We ran r²SCAN on the Li-Au compound Li3Au (space group P63/mmc) and found that its atomic volume is 15.7 Å3/atom. In experiments on Li3Au (Fm-3m), the volume is 15.64 Å³/atom (diffraction).

We ran r²SCAN on lutetium gold hydride (LuAuH) (space group P-6m2) and found that its atomic volume is 16.3 Å3/atom.